First-principles data

compound & symmetry & theory & remark & result & measured \\
\hline
orthorhombic tantalum nickel sulfide (Ta$_{2}$NiS$_{5}$) & #63 & BLYP & it relaxed far from the starting structure & lattice constant a 3.518 Å; lattice constant b 24.753 Å; lattice constant c 15.544 Å & a = 3.415, b = 12.146, c = 15.097 Å (orthorhombic, earlier experimental structure determination, on the paper's own axes) \\
beta-FeSe & #129 & r²SCAN+rVV10 & - & formation energy -0.38 eV per atom & formation enthalpy = -75.3 kJ/mol (298 K) \\
antifluorite Mg$_{2}$Pb & - & MS2 & - & longitudinal speed of sound 3.72 km/s; transverse speed of sound 2.18 km/s; Debye temperature 241 K & Debye temperature = 244 K (300 K) \\
rock-salt SnTe & Fm-3m & r²SCAN+D4 & - & theoretical band gap 0.09 eV & band gap = 0.18 eV (NaCl type, at L) \\